compound & symmetry & system & theory & calculated maximum gap around the Fermi energy [eV] & calculated gap between the highest occupied and lowest unoccupied levels [eV] & experimental value \\
\hline
MgZn2O3 & Cmc21 & neutral Zn antisite on the Mg site (Zn_Mg), 24-atom cell & HSE06@PBE & 3.099 & 3.099 & MgZn2O3 (alloy, P63mc): band gap 3.99 eV (film, optical transmission) \\
Ge2SiN4 & Pm & - & HSEsol & 4.300 & 4.300 & - \\
NaLuS2 & R-3m & As dopant on a S site (As_S), 1 in 14 & DFT-PBEsol & 1.602 & 0.000 & - \\
Ge3SiO8 & Pmmm & - & hybrid DFT (HSE06) & 4.358 & 4.358 & - \\